Task: estimate the MACE-MPA-0 (machine-learned potential) result for Mo5Ru3 [P4/mmm].
Answer: lowest optical phonon frequency at Γ (imaginary shown as negative) 22.97 1/cm

Task: estimate the HSE06 hybrid DFT result for Pd3Zr [No. 221].
Answer: lowest optical phonon frequency at Γ (imaginary shown as negative) 127.8 1/cm

Q: What does DFT (PBEsol) give for RhAlF6 [No. 148] (+3% [1-100] uniaxial strain)?
A: The lowest optical phonon frequency at Γ (imaginary shown as negative) is 144.7 1/cm, the mean high-frequency relative permittivity is 2.933 and the zero-frequency electronic refractive index (directional average) is 1.713.

Q: What does DFT (PBEsol) give for aluminum (Al) [No. 191]?
A: The lowest optical phonon frequency at Γ (imaginary shown as negative) is -78.87 1/cm.

Q: What does SevenNet-0 (machine-learned potential) give for Pb5Se4Te [R-3m] (-1% biaxial strain in the (0001) plane)?
A: The lowest optical phonon frequency at Γ (imaginary shown as negative) is 26.53 1/cm.

Task: estimate the PET-OMAD-S (machine-learned potential) result for TaZr2CN2 [I4mm].
Answer: lowest optical phonon frequency at Γ (imaginary shown as negative) 130.3 1/cm

Q: What does r2SCAN meta-GGA give for Rb2SrCd2S4 [C2/m]?
A: The lowest optical phonon frequency at Γ (imaginary shown as negative) is 46.47 1/cm, the mean high-frequency relative permittivity is 4.063 and the zero-frequency electronic refractive index (directional average) is 2.016.

Task: estimate the DFT-LDA result for SnGaKS4 [No. 82].
Answer: lowest optical phonon frequency at Γ (imaginary shown as negative) 69.43 1/cm

Task: estimate the DFT (PBEsol) result for SnGe5S2Te4 [Cm] (+2% uniaxial strain along [100], other dimensions held).
Answer: lowest optical phonon frequency at Γ (imaginary shown as negative) 41.23 1/cm

Q: What does MEAM (force field) give for Nb5Fe [P4/mmm] (+1.6% biaxial strain in the (001) plane)?
A: The lowest optical phonon frequency at Γ (imaginary shown as negative) is 60.81 1/cm.

Task: estimate the vdW-DF-cx result for AlAu3 [Pm-3m].
Answer: lowest optical phonon frequency at Γ (imaginary shown as negative) 47.38 1/cm

Q: What does DFT (PBEsol) give for Ba6S5 [No. 12]?
A: The lowest optical phonon frequency at Γ (imaginary shown as negative) is 66.64 1/cm.

Task: estimate the HSE06 hybrid DFT result for MoIr [P4/mmm].
Answer: lowest optical phonon frequency at Γ (imaginary shown as negative) 141.4 1/cm

Task: estimate the HSE06 hybrid DFT result for RbSbCl3F [P1].
Answer: lowest optical phonon frequency at Γ (imaginary shown as negative) 34.37 1/cm

Task: estimate the HSE06 hybrid DFT result for Cd4SSeTe2 [No. 111] (applied [001]–[100] shear of +6.75%).
Answer: lowest optical phonon frequency at Γ (imaginary shown as negative) 43.06 1/cm

Q: What does MACE-MPA-0+D3(BJ) (machine-learned potential) give for hexagonal-diamond germanium [No. 194]?
A: The lowest optical phonon frequency at Γ (imaginary shown as negative) is 73.44 1/cm.

Q: What does r2SCAN meta-GGA give for Cd2ZnTe3 [P3m1]?
A: The lowest optical phonon frequency at Γ (imaginary shown as negative) is 27.34 1/cm.

Task: estimate the PET-OMat-S (machine-learned potential) result for CoPtIrTi [No. 47].
Answer: lowest optical phonon frequency at Γ (imaginary shown as negative) 111.2 1/cm

Task: estimate the SevenNet-0 (machine-learned potential) result for niobium diselenide (NbSe2) [No. 136] (at 2.5 gigapascals).
Answer: lowest optical phonon frequency at Γ (imaginary shown as negative) 35.16 1/cm

Task: estimate the DFT-LDA result for hexagonal SnNi3.
Answer: lowest optical phonon frequency at Γ (imaginary shown as negative) 103.0 1/cm

Task: estimate the HSE06 hybrid DFT result for Ga2AuLa3 [No. 123].
Answer: lowest optical phonon frequency at Γ (imaginary shown as negative) 40.59 1/cm

In the lab, unstrained SnS (Pnma) shows a thermal conductivity of 2.42 W/(m K) (single crystal, 300 K, light flash and DSC).
Q: What does r2SCAN meta-GGA give for herzenbergite (tin monosulfide) (-1% equibiaxial strain in (100))?
A: The lowest optical phonon frequency at Γ (imaginary shown as negative) is 36.92 1/cm, the average κ_L at 300 K is 2.753 W/mK and the isotopically pure lattice thermal conductivity κ_pure at 300 K, averaged over x, y and z is 2.828 W/mK.

Task: estimate the PET-OMat-S (machine-learned potential) result for ZrTiAs2 [P-3m1].
Answer: lowest optical phonon frequency at Γ (imaginary shown as negative) 73.36 1/cm

In experiments on GaP (F-43m), the thermal conductivity is 110 W/(m K) (298 K, undoped). In experiments on unstrained GaP (F-43m), the thermal conductivity is 110 W/(m K) (300 K). In experiments on unstrained GaP (zincblende, F-43m), the thermal conductivity is 77 W/(m K) (298 K).
Q: What does DFT (PBEsol) give for wurtzite GaP [P63mc] (+1.5% biaxial strain in the (11-20) plane)?
A: The lowest optical phonon frequency at Γ (imaginary shown as negative) is 76.54 1/cm, the average κ_L at 300 K is 93.15 W/mK, the κ_L (⊥ c, 300 K) is 95.42 W/mK, the c-axis phonon thermal conductivity κ_ph at T = 300 K is 88.61 W/mK and the isotopically pure lattice thermal conductivity κ_pure at 300 K, averaged over x, y and z is 101.9 W/mK.

Task: estimate the MACE-MPA-0 (machine-learned potential) result for NbPt3 [Pm-3m].
Answer: lowest optical phonon frequency at Γ (imaginary shown as negative) 87.19 1/cm

Q: What does r2SCAN meta-GGA give for Cr4C5 [No. 87]?
A: The lowest optical phonon frequency at Γ (imaginary shown as negative) is -139.4 1/cm.

Q: What does PET-OMat-S (machine-learned potential) give for ZrAg3KSe4 [No. 215] (+0.8% [110] uniaxial strain)?
A: The lowest optical phonon frequency at Γ (imaginary shown as negative) is 38.26 1/cm.

Q: What does r2SCAN meta-GGA give for Sr3Al2As4 [C2/c] (at 1 GPa)?
A: The lowest optical phonon frequency at Γ (imaginary shown as negative) is 58.65 1/cm, the mean high-frequency relative permittivity is 8.014 and the zero-frequency electronic refractive index (directional average) is 2.831.

Task: estimate the r2SCAN meta-GGA result for SrMg2Sn2 [I4/mmm] (+2.4% uniaxial strain along [110]).
Answer: lowest optical phonon frequency at Γ (imaginary shown as negative) 44.06 1/cm

Task: estimate the r2SCAN meta-GGA result for magnesium metavanadate (MgV2O6) [No. 12] (-2.4% equibiaxial strain in (010)).
Answer: lowest optical phonon frequency at Γ (imaginary shown as negative) 117.9 1/cm

In experiments on unstrained Li2O (Fm-3m), the electronic permittivity is 2.68 (infrared reflectivity). In experiments on unstrained Li2O (cubic, Fm-3m), the refractive index is 1.644 (at 589 nm, 298 K).
Task: estimate the r²SCAN+D3(BJ) result for lithium oxide (Li2O) [No. 225] (applied [001]–[110] shear of +4.5%).
Answer: lowest optical phonon frequency at Γ (imaginary shown as negative) 447.1 1/cm, mean high-frequency relative permittivity 2.733 and zero-frequency electronic refractive index (directional average) 1.653

Task: estimate the MACE-MPA-0+D3(BJ) (machine-learned potential) result for TiZrSe4Br4 [No. 5] (fixed ZrTiS4Br4 cell).
Answer: lowest optical phonon frequency at Γ (imaginary shown as negative) 57.27 1/cm